Simulation summary

At the r²SCAN+rVV10 level, Sr3Fe2O5Br2 (I4/mmm, no. 139) shows an average volume per atom of 16.5 Å3/atom. When Sr3Fe2O5Br2 (I4/mmm) is measured, the volume is 16.56 Å³/atom (diffraction). According to G0W0 from r²SCAN, La4PdO7 (C2/m, no. 12) has a smallest vertical quasi-particle gap at the G₀W₀ level with an r²SCAN reference of 2.57 eV and a r2SCAN-based G0W0 direct–fundamental gap difference of 0.46 eV. According to DFT (r2SCAN), AgF2 (Cmce, no. 64) has a crystallographic density Dx of 5.79 g/cc and a cohesive energy per atom of 2.87 eV/atom. Experimentally, AgF2 (orthorhombic, Pbca) has a density of 5.942 g/cm³. According to DFT (r2SCAN), MgNiCuIn (F-43m, no. 216) has an average volume per atom of 14.9 Å3/atom. At the hybrid DFT (HSE06) level, SrAu2F8 (I4/m) shows a computed band-gap energy of 4.15 eV. At the DD-r²SCANH with spin-orbit coupling level, Pb3TiO5 (P1, no. 1) shows an excess of the smallest direct bandgap over the fundamental bandgap at the DD-r2SCANH level of 0.06 eV. At the hybrid DFT (HSE06) level, NaNi2AlO6 (C2/m, no. 12) shows a computed band-gap energy of 2.71 eV. At the DFT (PBE) level, SrZn2P2 (P-3m1, no. 164) shows an average volume per atom of 20.8 Å3/atom. At the DFT (r2SCAN) level, URhSi (P-62m) shows a crystallographic density Dx of 11.48 g/cc, an energy relative to the most stable decomposition products of 113 meV atom⁻¹, a cohesive energy per atom of 5.89 eV/atom and a DOS at the Fermi level of 0.84 per eV per atom. According to DFT (r2SCAN), Lu6Co6Ni16Al (P3m1) has an average volume per atom of 13.9 Å3/atom. At the r²SCAN+rVV10 level, C6P2O5 (P321, no. 150) shows a computed band-gap energy of 0.00 eV. According to DFT (r2SCAN), ZnCrVO4 (Imma, no. 74) has a crystallographic density Dx of 5.32 g/cc, an energy relative to the most stable decomposition products of 8 meV atom⁻¹ and a cohesive energy per atom of 5.33 eV/atom. According to DFT (r2SCAN), Ti2Nb3Ni4Ir11 (P4/mmm, no. 123) has a maximum magnetic moment on an individual atom of 0.42 μB, a saturation magnetization of 0.06 T, an abs(P(EF)) of 15 % and a ferromagnetic stabilization energy relative to the lowest competing magnetic order of 0.0 meV per magnetic atom. At the DFT (r2SCAN) level, CsNaCdTe2 (I-4m2) shows an average volume per atom of 36.9 Å3/atom. According to DFT (PBE), EuIr4B4 (P4_2/n, no. 86) has a heat of formation of -0.52 eV/atom. At the DFT (r2SCAN) level, KAlSi (P-3m1, no. 164) shows a heat of formation of -0.05 eV/atom.